Ga4PN3 (P-43m, no. 215) | SevenNet-l3i5+D3(BJ) (machine-learned potential) (remark: without LO-TO splitting) | ω_max(Γ): 538 cm⁻¹
α-Ga, -1% axial strain in the [010] direction | LDA (remark: without LO-TO splitting) | ω_max(Γ): 243 cm⁻¹; vs lab value: unstrained Ga (Cmce): highest zone-centre phonon 246 cm⁻¹ (Raman scattering)